Computed values

With MS-B86bl, we obtain for CSi7 [C2/m, no. 12] a density of states N(E) averaged over approximately EF ± 0.2 eV of 0.376 states/eV per atom.
With HSE03, we obtain for the (110) surface of RuFeIr4 [Pmmm] (6.5 Å film) a density of states N(E) averaged over approximately EF ± 0.2 eV of 0.761 states/eV per atom, a spin polarisation near the Fermi level of 3.25 % and a largest on-site spin moment of 3.506 Bohr magnetons.
With MS-PBEl, we obtain for a (001)-oriented surface of intermetallic WCr [P4/nmm, no. 129] (18.0 Å thick) a density of states N(E) averaged over approximately EF ± 0.2 eV of 0.854 states/eV per atom.
With optB88-vdW, we obtain for a (100)-oriented slab of rhodium cobalt selenide Rh2CoSe6 (~9 Å thick, indexed on the ordered crystal's axes, outermost Se replaced by Te) (remark: doubtful: the average over energy may be far from the value at the Fermi level itself, and can even change the other way) a density of states N(E) averaged over approximately EF ± 0.2 eV of 0.718 states/eV per atom.
Calculations on intermetallic ErPt [Pnma, no. 62] with r²SCAN yield a density of states N(E) averaged over approximately EF ± 0.2 eV of 1.563 states/eV per atom, a spin polarisation near the Fermi level of -67.10 % and a largest on-site spin moment of 2.835 Bohr magnetons. In experiments on it, the ordered moment is 8.1 μB (polycrystal, for Er, 4.2 K, neutron diffraction).
With GGA-PBEsol, we obtain for a (010)-oriented surface of GeSi2Ti2V [Cmmm, no. 65] (8.6 Å thick) a density of states N(E) averaged over approximately EF ± 0.2 eV of 0.703 states/eV per atom.
With GGA-PBEsol, we obtain for a (001)-oriented slab of intermetallic MoIrAl (thickness ≈ 11 Å, indexed as {10-10} in the underlying hexagonal cell, Ru substituted for the outermost Al) a density of states N(E) averaged over approximately EF ± 0.2 eV of 1.124 states/eV per atom, a spin polarisation near the Fermi level of 1.59 % and a largest on-site spin moment of 0.522 Bohr magnetons.
Calculations on Y4RuPt3 [P4/mmm] with r2SCAN+SOC yield a density of states N(E) averaged over approximately EF ± 0.2 eV of 0.413 states/eV per atom.
With vdW-DF2, we obtain for a (100)-oriented surface of intermetallic Pt4CuGa [C2/m, no. 12] (16.5 Å thick) a density of states N(E) averaged over approximately EF ± 0.2 eV of 0.604 states/eV per atom.
With HSE, we obtain for a (101)-oriented surface of intermetallic SrCa2Au3 [P4/mmm, no. 123] (10.3 Å thick) a density of states N(E) averaged over approximately EF ± 0.2 eV of 0.529 states/eV per atom.
With optB88-vdW, we obtain for a (110)-oriented surface of lanthanum rhodium phosphide LaRhP [I41md, no. 109] (4.3 Å thick) a density of states N(E) averaged over approximately EF ± 0.2 eV of 0.628 states/eV per atom.
Calculations on CaLaSe2 [I41/amd] with r2SCAN+SOC yield a density of states N(E) averaged over approximately EF ± 0.2 eV of 0.401 states/eV per atom.
Calculations on a (100)-oriented surface of intermetallic Y2Zn2Al [P4/mbm, no. 127] (13.8 Å thick) with WC yield a density of states N(E) averaged over approximately EF ± 0.2 eV of 0.935 states/eV per atom.
With r²SCAN, we obtain for the (100) surface of Ca2Pd2Ag [Immm] (8.9 Å film) a density of states N(E) averaged over approximately EF ± 0.2 eV of 0.298 states/eV per atom.
With HSE12s, we obtain for a (10-10)-oriented surface of scandium cobalt germanide ScCoGe [P-62m, no. 189] (16.5 Å thick) a density of states N(E) averaged over approximately EF ± 0.2 eV of 0.342 states/eV per atom.
With HSE, we obtain for the (0001) surface of CoPt2Al4 [R-3m] (6.8 Å film) (remark: doubtful: the average over energy may be far from the value at the Fermi level itself, and can even change the other way) a density of states N(E) averaged over approximately EF ± 0.2 eV of 0.194 states/eV per atom.
With HISS, we obtain for GeIn2STe2 [I4mm, no. 107] a density of states N(E) averaged over approximately EF ± 0.2 eV of 0.387 states/eV per atom.
With HSE, we obtain for the (11-20) surface of In5As2Sb3 [R-3m] (8.2 Å film) (remark: doubtful) a density of states N(E) averaged over approximately EF ± 0.2 eV of 0.321 states/eV per atom.
With vdW-DF3-opt2, we obtain for intermetallic AgCu3 [P4/nmm, no. 129] a density of states N(E) averaged over approximately EF ± 0.2 eV of 0.293 states/eV per atom.
Calculations on a (100)-oriented surface of gold tin antimonide AuSn5Sb4 [I4/mmm, no. 139] (4.2 Å thick) with SG4 (remark: doubtful) yield a density of states N(E) averaged over approximately EF ± 0.2 eV of 0.506 states/eV per atom.
Calculations on the (110) surface of Sc2IrCo [Fm-3m] (11.1 Å film) with DFT-LDA yield a density of states N(E) averaged over approximately EF ± 0.2 eV of 0.855 states/eV per atom and a largest on-site spin moment of 0.001 Bohr magnetons.
Calculations on a (10-11)-oriented surface of intermetallic NiSn [P6/mmm, no. 191] (8.3 Å thick) with r2SCAN+rVV10 yield a density of states N(E) averaged over approximately EF ± 0.2 eV of 0.699 states/eV per atom.
With HSE, we obtain for HfZrMoIr [F-43m] a density of states N(E) averaged over approximately EF ± 0.2 eV of 0.646 states/eV per atom and an average Fermi velocity of 5.016 10⁵ m/s.
With optB88-vdW, we obtain for a (100)-oriented surface of niobium telluride Nb2Te3 [C2/m, no. 12] (18.6 Å thick) a density of states N(E) averaged over approximately EF ± 0.2 eV of 0.572 states/eV per atom.